DFT results

crystal & symmetry & case & theory & average volume per atom [Å3/atom] & lab value \\
\hline
GaIn$_2$N$_4$Sc & Cm & external pressure of 7.5 GPa & revTPSS & 13.8 & - \\
CdCrTe2 & R3m & - & GGA-PBEsol & 31.2 & - \\
HfN$_4$Zr$_3$ & C2/m & -2% uniaxial strain parallel to [100] & PET-MAD-S 1.6 (machine-learned potential) & 11.9 & - \\
Ta2O5 & Cmmm & -1.6% biaxial strain in the (001) plane & PET-OMAD-S (machine-learned potential) & 13.4 & unstrained Ta2O5 (Pmmm): volume = 12.73 Å³/atom (diffraction) \\
AgCl$_2$Cu & R$\bar{3}$m & - & GGA-PBEsol & 17.7 & - \\
NiSi & Fm-3m & - & RPBE & 13.8 & NiSi (Pnma): volume = 12.09 Å³/atom (diffraction) \\
AlNbO4 & Cmmm & +1% uniaxial strain along [001] & SevenNet-l3i5 (machine-learned potential) & 10.7 & - \\
AlAsClCu & R3m & +1.2% (0001) biaxial strain & PBEsol+U & 21.6 & - \\
high-temperature clinoenstatite (MgSiO3) & C2/c & - & GGA-PBE & 11.2 & MgSiO3 (Pbca): volume = 10.41 Å³/atom (diffraction) \\
Cd$_2$MoO$_7$Si & Cm & - & GGA-PBEsol & 13.7 & - \\
Ge$_2$NiPd & Pmn2$_1$ & +1% uniaxial strain parallel to [001] & GGA-PBE & 15.3 & - \\
Al$_2$SeTe$_2$ & R$\bar{3}$m & - & PBE+D3(BJ) & 24.6 & - \\
Sr2TiTaO6 & P4/mmm & -0.75% biaxial strain in the (001) plane & PET-MAD-S 1.6 (machine-learned potential) & 12.4 & - \\
NbP$_2$Ta & Imm2 & +0.8% (001) biaxial strain & SevenNet-l3i5 (machine-learned potential) & 16.2 & - \\
w-BN & P6$_3$mc & +1.5% (0001) biaxial strain & GGA-PBE & 6.1 & unstrained BN (F-43m): volume = 5.91 Å³/atom (diffraction) \\
AsGa$_3$P$_2$ & Imm2 & - & GFN1-xTB (tight binding) & 22.9 & - \\
Ti & Im$\bar{3}$m & - & GFN1-xTB (tight binding) & 17.8 & volume = 17.68 Å³/atom (298 K, diffraction) \\
GeNi$_4$Si$_3$ & R3 & - & LDA & 11.3 & - \\
KBi4O6I & P6/mmm & - & r²SCAN & 25.8 & - \\
ClGeSbSn & Amm2 & - & AM05 & 25.1 & - \\
In2Al2AsSb3 & Pmm2 & +0.8% biaxial strain in the (100) plane & PET-OMAD-S (machine-learned potential) & 30.3 & - \\
EuSiZn & Immm & - & MACE-MPA-0 (machine-learned potential) & 22.3 & EuSiZn (P63/mmc): volume = 23.02 Å³/atom (diffraction) \\
LaP$_2$Pd$_2$ & I4/mmm & - & AM05 & 17.2 & - \\
Au$_{10}$CdSn & C2 & -1.5% (001) biaxial strain & SevenNet-l3i5 (machine-learned potential) & 18.7 & - \\